DFT results

At the PBEsol on HSE06 bands with spin–orbit coupling level, cubic gallium arsenide ((001)-plane biaxial strain: -1.5%) shows an orientation-averaged electron mobility at 300 K of 8623 cm² V⁻¹ s⁻¹, an electron mobility μn (avg. in strained plane, T = 300 K) of 8746 cm² V⁻¹ s⁻¹, an electron mobility μe normal to the strain plane at 300 K of 8378 cm² V⁻¹ s⁻¹, a μp at 300 K (isotropic average) of 712.2 cm² V⁻¹ s⁻¹, an average hole mobility in the strained plane at 300 K of 823.8 cm² V⁻¹ s⁻¹ and a hole mobility μ⊥ at 300 K (perpendicular to the strain plane) of 489.1 cm² V⁻¹ s⁻¹. Experiment gives unstrained GaAs (F-43m) a hole mobility of 400 cm²/(V s) (bulk). Experiment gives unstrained GaAs (zinc blende, F-43m) an electron mobility of 0.85 m²/(V s) (298 K).

According to PBEsol, cubic LuHgSn [#216] has a lowest optical phonon frequency at Γ (imaginary shown as negative) of 105.9 1/cm.

At the r2SCAN+rVV10 level, cubic perovskite CsCaF3 [Pm-3m] shows a cell volume per atom of 18.2 Å³ per atom.

At the PBE level, zinc-blende tantalum nitride shows a formation enthalpy of -0.65 eV atom⁻¹. Experimentally, TaN (hexagonal) has a formation enthalpy of -251 kJ/mol (298 K).

At the r²SCAN level, hexagonal InAu2Sb [#187] shows a lowest optical phonon frequency at Γ (imaginary shown as negative) of 51.86 1/cm, a ρph(300 K) in the ab plane of 14.41 μΩ-cm, a c-axis ρe-ph at 300 K of 21.45 μΩ-cm, a λ of 0.531 and an electron mean free path (EMFP) at 300 K of 8.719 nm.

According to PBEsol, rhombohedral YTlS2 [#166] has an elastic modulus C33 of 90.38 GPa, an elastic modulus C44 of 31.15 GPa, a Poisson's ratio (Hill) of 0.260, a polycrystalline longitudinal elastic wave velocity vl of 3.913 km s⁻¹, a polycrystalline shear wave velocity of 2.228 km s⁻¹ and an elastic Debye temperature θD of 252.0 K.

According to rVV10, tetragonal ZrO2 (zirconia) [#137] ((001)-plane biaxial strain: +1%) has a cell volume per atom of 11.8 Å³ per atom. Measurements on unstrained ZrO2 (P42/nmc) find a volume of 11.16 Å³/atom (diffraction).

According to PBEsol, MgGeN2 [P3m1] (-0.8% biaxial strain in the (0001) plane) has a lattice constant a of 3.183 Å, a unit cell dimension c of 5.390 Å, a calculated density of 4.386 g cm⁻³, a mean nearest-neighbour (NN) spacing of 1.869 Å, a minimum first-shell distance around Mg of 1.979 Å and a largest Mg–ligand distance in the first coordination shell of 2.146 Å. In experiments on unstrained MgGeN2 (Pna21), the density is 4.41 g/cm³ (X-ray density, X-ray powder diffraction).

According to MACE-MPA-0 (machine-learned potential), rock-salt barium sulfide [#225] (external pressure of 2 GPa) has a cell volume per atom of 32.4 Å³ per atom. Experiment gives BaS (Fm-3m) at ambient pressure a volume of 32.58 Å³/atom (diffraction).

According to BLYP, tetragonal MgGa2GeN4 [#82] has a calculated direct gap Eg,dir of 2.119 eV.

According to PET-OMat-S (machine-learned potential), trigonal ordered In0.5Ga0.5N [#156] has a formation enthalpy of -0.17 eV atom⁻¹.

At the LAK level, tetragonal PbTiSe3 [#99] shows a calculated direct gap Eg,dir of 0.559 eV.